Calculated properties

Formula & Space group & Case & Method & Remark & Calculated smallest direct gap [eV] & lab value \\
\hline
KNaH2S2 & No. 6 & - & HSE06@PBE & - & 3.886 & - \\
cubic perovskite CsCdF3 & Pm-3m & +1% uniaxial strain along [110] & PBEsol & - & 4.291 & - \\
kalsilite KAlSiO4 & No. 159 & -3% (0001) biaxial strain & GLLB-SC & - & 8.841 & - \\
SnSSe & No. 8 & +0.8% (001) biaxial strain & HSE06@PBE & - & 1.636 & - \\
Mg3ZnTe4 & No. 65 & uniaxial [001] strain of +3% & HSE06@PBE & - & 0.719 & - \\
Cs2CdS2O6 & No. 166 & 3 GPa & PBEsol & - & 3.704 & - \\
Ga2SeS & No. 187 & uniaxial [1-100] strain of -2.4%, laterally clamped & HSE06@PBE & - & 2.029 & - \\
Ta2NbVO10 & No. 6 & uniaxial [001] strain of -1.5% & PBE & - & 1.699 & - \\
Ta3VO10 & No. 6 & - & HSE06 & - & 3.076 & - \\
Ga3AlAs4 & P3m1 & +3.6% uniaxial strain along [0001], other dimensions held & GW (G₀W₀@PBE) & - & 1.050 & Ga0.75Al0.25As (alloy, F-43m): band gap = 1.81 eV (film, 300 K, direct, reflectivity) \\
A-type Y2O3 & P-3m1 & - & r²SCAN & - & 5.165 & Y2O3 (bixbyite, Ia-3): band gap = 5.5 eV \\
SrTiO3 & No. 160 & - & WC & - & 2.310 & SrTiO3 (Pm-3m): smallest direct gap = 3.74 eV (photoelectrolysis quantum efficiency) \\
PbB2SnO6 & No. 148 & - & HSE06@PBE & - & 5.396 & - \\
tetragonal rutile SnO2 & - & 6 GPa & PBE+D3(BJ) & - & 0.998 & SnO2 (P42/mnm) at ambient pressure: band gap = 3.47 eV (298 K) \\
Na3TaSb2O9 & No. 164 & - & PBE0@PBE & - & 4.969 & - \\
GeS & R3m & +1% uniaxial strain along [0001] & PBEsol0 & doubtful: the step to a band edge, which was taken from another method's bands, may not hold here & 0.858 & unstrained GeS (Pnma): smallest direct gap = 1.6 eV (single crystal, room-temperature absorption) \\
cubic SrF2 & No. 225 & - & WC+SOC & - & 7.094 & - \\
AgInCr2O8 & I-4 & +1.6% biaxial strain in the (001) plane, other dimensions held & optB88-vdW & doubtful & 0.598 & - \\
ScPO4 & No. 152 & 15 GPa & HSE06 & - & 5.658 & - \\
LiAlSn2P4 & No. 82 & 1.5 GPa & HSE06@PBE & - & 1.943 & - \\
KInP2S7 & No. 5 & - & HSE06@PBE & - & 3.127 & - \\
SiGe & No. 6 & uniaxial [001] strain of -3% & GFN1-xTB (tight binding) & doubtful: the gap is so narrow that the bands may be crossed or inverted & 0.257 & - \\
WMoTe4 & No. 187 & - & rVV10 & - & 0.831 & - \\
SnGeSb4Te8 & - & sheet & HSE06@PBE & - & 0.631 & - \\
ferroelectric NaNO2 & - & - & GW (G₀W₀@PBE) & - & 6.760 & optical gap = 3.14 eV (single crystal, 298 K, approximate, optical absorption edge) \\
K2Ge2Br3I3 & No. 47 & 1.5 GPa & PBE & doubtful: the gap is so narrow that the bands may be crossed or inverted & 0.023 & - \\
MoSe2 & - & sheet, +1.2% uniaxial strain in its plane, at right angles to a shortest lattice vector & GFN1-xTB (tight binding) & - & 1.252 & - \\
YIn4N5 & No. 87 & -1.5% (001) biaxial strain & mBJ & - & 2.054 & - \\
hexagonal BN & - & uniaxial [1-100] strain of -3% & mBJ & - & 5.425 & BN (hexagonal (layered), P63/mmc): smallest direct gap = 6.42 eV (film, 300 K, photocurrent excitation spectroscopy) \\
rhombohedral perovskite KNbO3 & - & - & PBE & - & 3.418 & - \\
Ga2AlN3 & No. 156 & P3m1-type order, 33% pairs of dissimilar atoms & HSE06 & - & 3.762 & Ga2AlN3 (alloy, P63mc): band gap = 4.09 eV (film, photoluminescence peak) \\
TlBiS2 & No. 166 & - & PBE0@PBE & - & 1.408 & band gap = 0.4 eV \\